First-principles data

compound; space group; system; measured; method; remark; result
Os2Ga5Si; #69; -; -; r2SCAN; -; formation energy -0.03 eV per atom
ordered ZnGa0.5Al0.5AsS; #6; -; -; r2SCAN; -; bulk modulus 74 GPa
TlAgCd2Se4; #82; (110) face; -; r2SCAN; -; surface energy 0.37 J/m²
Rb7Ce3EuGdS12; P2; -; -; r2SCAN+rVV10; -; "density 4.06 g/cm³; energy above competing phases 1 meV/atom; cohesive energy 4.54 eV/atom; states at Fermi level 0.47 per eV per atom"
TlGeCl3; #33; -; -; HSE06; -; calculated least direct gap 3.52 eV
MnTi2O5; #63; -; -; r2SCAN; -; "largest atomic moment 3.96 μB; magnetisation 0.00 T; lead of parallel spins over the best other order -22 meV per magnetic atom"
YAl(BO3)2; #72; -; -; HSE06; -; calculated band gap 6.34 eV
Bi2Se2S; #62; -; -; r2SCAN+D4; -; volume 27.8 Å³ per atom
HgIn2SnS6; I41/amd; -; -; r2SCAN; -; "density 5.11 g/cm³; energy above competing phases 21 meV/atom; cohesive energy 3.20 eV/atom"
Pd3Pt3GeSb2; #189; -; -; LDA; -; bulk modulus 179 GPa
Ca2Ru2Al2B; #12; -; -; r2SCAN; -; formation energy -0.39 eV per atom
NaSc5Ir4Ag2; #129; -; -; r2SCAN; -; formation energy -0.80 eV per atom
Rh4Ga2Al3; #139; -; -; r2SCAN; -; net magnetic moment 0.00 μB per atom
rhombohedral GeSe; R3m; -; GeSe (Pnma): bulk modulus = 37.9 GPa; r2SCAN+rVV10; -; bulk modulus 39 GPa
Fe2CoB; #62; -; -; r2SCAN; -; "largest atomic moment 2.45 μB; magnetisation 1.87 T; size of the spin polarisation at Fermi level 47 %; lead of parallel spins over the best other order 146 meV per magnetic atom"
Ba2CaB2N4; #65; (001) face; -; r2SCAN+rVV10; -; ionization potential 3.63 eV
Ag2CdGeS4; #7; (010) face; -; r2SCAN+rVV10; -; surface energy 0.39 J/m²
AgCuSiSe3; #9; (010) face, slab: large; -; the study of adsorption in HSE06 (starting from r2SCAN's structures); -; adsorption energy of CO by HSE06 -0.37 eV
ZrTaSi2PS; #129; -; -; r2SCAN; -; "shear modulus 103 GPa; Young's modulus 250 GPa"
Mg2Ni2Ta2O9; #165; (10-12) face; -; r2SCAN; -; surface energy 1.22 J/m²
Tl2ZnO2; Ibam; (121) surface; -; r2SCAN; perhaps lowered by a distortion; surface energy 0.11 J/m²
jadeite (NaAlSi2O6); #15; -; -; r2SCAN; -; net magnetic moment 0.00 μB per atom
Gd3In5; #63; -; -; r2SCAN; -; formation energy -0.59 eV per atom
Ba4PbMo5O10F20; #1; -; -; r2SCAN; -; calculated band gap 3.61 eV